Computed values

When Zr3TaC4 in Pm-3m is calculated with AM05, the formation energy per atom is -0.8 eV atom⁻¹.
When Fe$_{4}$C in Pm-3m (using the Fe$_{4}$N cell parameters) is calculated with PBE, the DOS near E$_{F}$ (about ±0.2 eV) is 0.971 states/eV per atom, the near-E$_{F}$ spin polarization is -75.12 % and the largest atomic spin magnetic moment is 3.000 Bohr magnetons.
When ZrNiSi2 in P4mm is calculated with PBEsol, the formation energy per atom is -0.6 eV atom⁻¹.
We ran PBEsol on TiPtSi2 in Pmn21 and found that its formation energy per atom is -0.7 eV atom⁻¹.
When Si in Pm-3m (+1% (111) biaxial strain) is calculated with PBEsol, the atomic volume is 16 Å3/atom. Experimentally, unstrained Si (Fd-3m) has a volume of 20.02 Å³/atom (300 K, diffraction).
When Zn$_{3}$CdS$_{4}$ in Pm is calculated with PBE0, the calculated energy gap is 3.4 eV. In experiments on Cd0.25Zn0.75S (alloy, P63mc), the band gap is 3.2 eV (film, optical absorption).
When CuAu-ordered GaAlAs2 in P-4m2 (+1% biaxial strain in the (001) plane) is calculated with LDA, the strain energy per atom is 1.610 meV atom⁻¹ and the mean biaxial stress (tension positive) is 1.145 GPa.
We ran rev-vdW-DF2 on MoSeTe in P-3m1 (+2.4% (0001) biaxial strain) and found that its calculated energy gap is 0.3 eV.
We ran PBEsol on tetragonal WO$_{3}$ in P4/ncc (+3.6% (001) biaxial strain) and found that its atomic volume is 14 Å3/atom. When unstrained WO3 (P4/ncc) is measured, the volume is 13.74 Å³/atom (diffraction).
We ran r2SCAN on Ag3PS4 in Pmn21 (+1.2% biaxial strain in the (001) plane) and found that its unit cell dimension a is 7.709 angstrom, its lattice parameter b is 7.016 angstrom, its unit-cell parameter c is 6.361 angstrom, its calculated density is 4.660 g/cm3, its nearest-neighbor distance averaged over all atoms is 2.234 angstrom and its shortest P–X distance (X in the first shell) is 2.045 angstrom. In experiments on Ag3PS4 (Pmn21), a = 7.638, b = 6.853, c = 6.498 Å (single crystal, 296 K, single-crystal XRD, on the paper's own axes).
When NiCoPt$_{2}$ in P2/m is calculated with EAM (force field), the Voigt–Reuss–Hill shear modulus is 62.41 GPa, the aggregate Young's modulus Y (VRH) is 171.2 GPa, the VRH Poisson's ratio is 0.371, the aggregate compressional wave velocity V$_{P}$ is 4.303 km/s, the polycrystalline transverse sound velocity is 1.946 km/s and the θ$_{D}$ from the mean sound velocity is 279.3 K.
We ran LDA on NaCl-type SnSe (+1.5% (001) biaxial strain) and found that its strain energy per atom is 4.558 meV atom⁻¹ and its mean biaxial stress (tension positive) is 2.304 GPa.
We ran r2SCAN on Al$_{6}$WNb in Cmmm and found that its θ$_{D}$ from the mean sound velocity is 551.9 K.
When SnSi9C2 in Cm (-3% uniaxial strain along [010]) is calculated with GFN1-xTB (tight binding), the atomic volume is 18 Å3/atom.
We ran PBE+D3(BJ) on Sb$_{2}$SSeI$_{2}$ in Pmn2$_{1}$ (-2.4% axial strain in the [010] direction) and found that its unit cell dimension a is 4.091 angstrom, its lattice parameter b is 8.345 angstrom, its unit-cell parameter c is 10.35 angstrom, its calculated density is 5.717 g/cm3, its nearest-neighbor distance averaged over all atoms is 2.767 angstrom and its shortest S–X distance (X in the first shell) is 2.510 angstrom.
When LiHNb$_{2}$O$_{6}$ in R3 is calculated with SevenNet-0 (machine-learned potential) (remark: without LO-TO splitting), the highest-frequency Γ mode without LO–TO splitting is 1311 cm^-1.
When Cs$_{2}$FBr in Fm-3m is calculated with SevenNet-l3i5 (machine-learned potential) (remark: doubtful: the cell is unstable against strain in DFT), the elastic constant C$_{11}$ is 35.31 GPa, the elastic constant C$_{12}$ is 6.37 GPa and the elastic constant C$_{44}$ is -5.95 GPa.
When Al$_{3}$Cu$_{3}$Ni in Cm is calculated with rSCAN (remark: doubtful: it includes the strain energy of another functional's geometry), the formation energy per atom is -0.3 eV atom⁻¹.
We ran HSE06@PBE on ZrHf$_{3}$S$_{3}$Se$_{5}$ in P3m1 (+3.6% (0001) biaxial strain, out-of-plane dimension fixed) and found that its calculated minimum direct energy gap is 2.196 eV.
When Al$_{2}$ScGaO$_{6}$ in R3 is calculated with PBEsol, the atomic volume is 9 Å3/atom.
When GaZnMg$_{14}$ in Amm2 is calculated with PET-OMat-S (machine-learned potential), the formation energy per atom is 0.0 eV atom⁻¹.
When Ga$_{2}$SeS in R3m is calculated with PET-MAD-S 1.6+D3(BJ) (machine-learned potential), the atomic volume is 23 Å3/atom.
When Sn$_{2}$CdO$_{3}$ in C2/m (+1.2% axial strain in the [010] direction) is calculated with PBE, the CBM effective mass is 0.43 mₑ.
When PbSi$_{5}$N$_{8}$ in R-3m (+1.5% (0001) biaxial strain) is calculated with PBEsol, the calculated minimum direct energy gap is 0.996 eV.
We ran PBEsol on NiPtAsI in P3m1 and found that its atomic volume is 19 Å3/atom.
When GaInY$_{2}$O$_{6}$ in P-6m2 (at a pressure of 4 GPa) is calculated with PBEsol, the atomic volume is 13 Å3/atom.
We ran MACE-MPA-0 (machine-learned potential) on Ti in Fm-3m and found that its atomic volume is 17 Å3/atom. Experimentally, Ti (P63/mmc) has a volume of 17.66 Å³/atom (diffraction).
When K2SrH2I2 in P4/mmm (at 4 GPa) is calculated with HSE06@PBE, the calculated energy gap is 3.8 eV.
We ran HSE06 on HfSnSi2O8 in I-4m2 and found that its calculated energy gap is 4.7 eV.
When Al$_{2}$CS in P3m1 is calculated with PBEsol, the CBM effective mass is 0.37 mₑ.
When PdRuCu$_{6}$N$_{2}$ in P4/mmm is calculated with PBE, the formation energy per atom is 0.4 eV atom⁻¹.
When In$_{3}$AlAs$_{2}$Bi$_{2}$ in Cm (using the Ga$_{3}$AlAs$_{2}$Bi$_{2}$ cell parameters) is calculated with LDA, the calculated energy gap is 0.0 eV.